crystal & symmetry & system & method & remark & result & experiment \\
\hline
Fe$_6$Ga$_2$B & Fm$\bar{3}$m, #225 & - & DFT (r2SCAN) & - & magnetization M 1.6 μ_B/atom & - \\
La2Ir2Si & C2/c & - & DFT-LDA & - & magnetization M 0.0 μ_B/atom & - \\
HfMn$_2$ & P6$_3$/mmc, #194 & - & DFT (r2SCAN) & - & formation enthalpy -0.2 eV/atom & formation enthalpy = -61 kJ/mol (give or take 0.021, by direct synthesis calorimetry) \\
(115)-oriented Cu$_2$MoO$_4$ surface & Fddd, #70 & - & r2SCAN+U & perhaps lowered by a distortion & surface formation energy 0.2 J/m^2 & - \\
AgCd$_2$AlTe$_4$ & I$\bar{4}$2m, #121 & - & DFT (r2SCAN) & - & magnetization M 0.0 μ_B/atom & - \\
Ca2MgWO6 & P21/c & - & hybrid DFT (HSE06) & - & computed minimum direct energy gap 4.96 eV; bandgap calculated with spin–orbit coupling (SOC) 4.80 eV & - \\
Sr$_2$NiZn & R3m, #160 & - & r2SCAN+rVV10 & - & volume per atom 31 Å^3/atom & - \\
orthorhombic lead bromide & - & - & r2SCAN+rVV10 & - & crystallographic density D$_x$ 6.71 g/cm3; ΔE vs. competing phases -392 meV/atom; crystal binding energy relative to isolated atoms 3.06 eV/atom & density = 6.66 g/cm³, cohesive energy = 2.4 eV per atom \\
LuScO$_3$ (lutetium scandate) & P6$_3$cm, #185 & (10$\bar{1}$0) slab & DFT (r2SCAN) & - & surface formation energy 1.4 J/m^2 & - \\
Hf$_2$GaSb$_3$ & P$\bar{4}$m2, #115 & point defect O$_{i}$ & DFT (r2SCAN) & - & binding energy of an extra oxygen atom to the host lattice 2.66 eV; volume change on inserting one O atom 12.9 Å3; net spin moment change of the simulation cell after inserting one oxygen atom 0.00 Bohr magnetons & - \\
BeGeN$_2$ & Pna2$_1$, #33 & - & DFT (r2SCAN) & - & optical dielectric constant calculated with r2SCAN 4.90 & - \\
orthorhombic calcium zirconate & - & - & DFT (r2SCAN) & - & magnetization M 0.0 μ_B/atom & - \\